* V3Sn (Pm-3n, cubic), fixed V3Ge cell: GGA-PBEsol mean distance to the nearest neighbour 2.421 Å, mean distance from the Sn site to its 12 nearest neighbours 2.629 Å
* zinc-blende cadmium telluride (F-43m, cubic), under biaxial strain of -1.5% in the (110) plane: Stillinger-Weber (force field) energy relative to the unstrained cell 2.705 meV/atom, mean in-plane stress, positive in tension -0.847 GPa
* IrCuAl4 (I422, tetragonal): GGA-PBEsol density of states within about 0.2 eV of the Fermi level 0.364 states/eV per atom, Drude plasma energy (mean over directions) 5.684 eV, Drude plasma energy (in the basal plane) 6.047 eV, Drude plasma energy (along c) 4.876 eV, resistivity times mean free path, ρλ (mean over directions) 11.50 10⁻¹⁶ Ω m², resistivity times mean free path, ρλ (in the basal plane) 10.14 10⁻¹⁶ Ω m²
* Sr3SnTe4 (Pm-3m, cubic): GGA-PBEsol transverse speed of sound in a polycrystal 1.990 km/s, elastic Debye temperature 201.2 K
* ordered Mg0.5Zn0.5O (R3m, rhombohedral), +1.5% [11-20] uniaxial strain: rigid-ion Morse (force field) volume 11.9 Å³ per atom
* TaTiMo (P3m1), on the lattice of TaWMo: GGA-PBE density of states within about 0.2 eV of the Fermi level 1.137 states/eV per atom
* InGaBP3 (Imm2, orthorhombic): PET-OMat-S (machine-learned potential) (remark: without LO-TO splitting) highest zone-center phonon frequency 615 cm⁻¹
* Nb2CIn MAX phase (P63/mmc, hexagonal): r²SCAN volume 15.8 Å³ per atom
* rubidium azide (P4/mmm, tetragonal): DFT-LDA mean electron effective mass 0.61 electron masses
* B2AsSb (R3m, rhombohedral), +1.5% [0001] uniaxial strain: DFT-LDA volume 15.5 Å³ per atom
* sodium (Fm-3m, cubic): r²SCAN resistivity at 300 K 2.8 μΩ cm [experiment: Na (Im-3m): resistivity = 4.3 μΩ cm (273 K)]
* ordered ZnTe0.25S0.75 (P-43m, cubic): GGA-PBEsol shear modulus (Hill average) 31.02 GPa, Young's modulus (Hill average) 80.99 GPa, highest zone-centre vibration of the computed cell 290.6 cm⁻¹, energy of mixing from ZnTe and ZnS in the F-43m structure 51.61 meV/atom, Poisson's ratio (Hill average) 0.306, longitudinal speed of sound in a polycrystal 4.836 km/s
* Mg3NF3 (Pm-3m, cubic), under biaxial strain of -1.2% in the (111) plane: DFT-LDA volume 10.1 Å³ per atom [experiment: unstrained Mg3NF3 (Pm-3m): volume = 10.71 Å³/atom (diffraction)]
* Y3AgIr2 (P-3m1, trigonal): GGA-PBEsol volume 20.3 Å³ per atom
* TiNb2CN2 (I4/mmm, tetragonal): r2SCAN+D3(BJ)+SOC density of states within about 0.2 eV of the Fermi level 0.335 states/eV per atom
* wurtzite ZnO (P63mc), +3.6% biaxial strain in the (0001) plane: GGA-PBEsol strain normal to the (0001) plane -4.053 %
* half-Heusler YNiSb, ε = +3% along [001], all other strain components zero: PET-OMat-S (machine-learned potential) energy relative to the unstrained cell 10.51 meV/atom, uniaxial stress, positive in tension 4.974 GPa
* fluorite cadmium fluoride, fixed HgF2 cell: PET-OMAD-S (machine-learned potential) longitudinal speed of sound in a polycrystal 3.962 km/s, transverse speed of sound in a polycrystal 1.658 km/s, elastic Debye temperature 230.9 K [experiment: unstrained CdF2 (fluorite, Fm-3m): longitudinal speed of sound = 4.829 km/s (295 K, Hill average of single-crystal constants, ultrasonic pulse), transverse speed of sound = 2.274 km/s (295 K, Hill average of single-crystal constants, ultrasonic pulse), Debye temperature = 322.7 K (295 K, from elastic constants, Hill average of single-crystal constants, ultrasonic pulse)]
* ordered Sn0.5Si0.5O2 (I-4, tetragonal), ε = -3.6% along [001], all other strain components zero: rigid-ion Morse (force field) uniaxial stress, positive in tension -2.523 GPa
* Ti2CN (P4/mmm, tetragonal), fixed Zr2CN cell: GGA-PBE density of states within about 0.2 eV of the Fermi level 0.432 states/eV per atom, mean Fermi velocity 4.727 10⁵ m/s
* GaBP2 (P-4m2, tetragonal): DFT-LDA calculated smallest direct gap 0.711 eV
* TiWCo6 (P-6m2, hexagonal): PET-OMat-S (machine-learned potential) volume 11.5 Å³ per atom
* Ti2Pt2GeSi (P-4m2, tetragonal): GGA-PBEsol lowest optical phonon at the zone centre (negative if imaginary) 113.1 cm⁻¹
* BaPb3Se4 (Pm-3m, cubic): GGA-PBEsol mean electron effective mass 0.12 electron masses
* VWC (I-4m2, tetragonal): GGA-PBEsol resistivity at 300 K 43.0 μΩ cm
* Zr3TiO8 (C222): PET-OMAD-S (machine-learned potential) shear modulus (Hill average) 36.21 GPa, Young's modulus (Hill average) 101.8 GPa, highest zone-centre vibration of the computed cell 797.9 cm⁻¹, energy of mixing from TiO2 and ZrO2 in the I41/amd structure 19.44 meV/atom, Poisson's ratio (Hill average) 0.406, longitudinal speed of sound in a polycrystal 7.021 km/s
* Hf3BPb (Pm-3m): GGA-PBEsol density 13.13 g/cm³, mean distance to the nearest neighbour 2.473 Å, lattice constant a 4.567 Å, mean distance from the Hf site to its 2 nearest neighbours 2.284 Å
* Fe3Ag (Pm-3m): GGA-PBE (remark: doubtful: it includes the strain energy of another functional's geometry) energy of mixing from Ag and Fe in the Fm-3m structure 154.0 meV/atom
* ceria (cerium dioxide) (Fm-3m, cubic), under 2.5 GPa pressure: GGA-PBEsol calculated smallest direct gap 2.090 eV [experiment: CeO2 (fluorite, Fm-3m) at ambient pressure: smallest direct gap = 3.37 eV (powder, diffuse reflectance)]
* rock-salt yttrium monoselenide (Fm-3m, cubic): GGA-PBEsol volume 23.0 Å³ per atom [experiment: volume = 23.19 Å³/atom (diffraction)]
* ordered Ga0.5Al0.5Sb (P-4m2, tetragonal), under 4 GPa pressure: GGA-PBEsol lowest optical phonon at the zone centre (negative if imaginary) 42.61 cm⁻¹, mean lattice thermal conductivity at 300 K 22.38 W/(m K), lattice thermal conductivity across the c axis at 300 K 22.86 W/(m K), lattice thermal conductivity along the c axis at 300 K 21.42 W/(m K), mean lattice thermal conductivity at 300 K with a single isotope of each element 22.79 W/(m K)
* IrCuAl2 (P4/mmm, tetragonal): PET-OMat-S (machine-learned potential) elastic constant C44 105.9 GPa, Poisson's ratio (Hill average) 0.399, longitudinal speed of sound in a polycrystal 4.788 km/s, transverse speed of sound in a polycrystal 1.960 km/s, elastic Debye temperature 276.9 K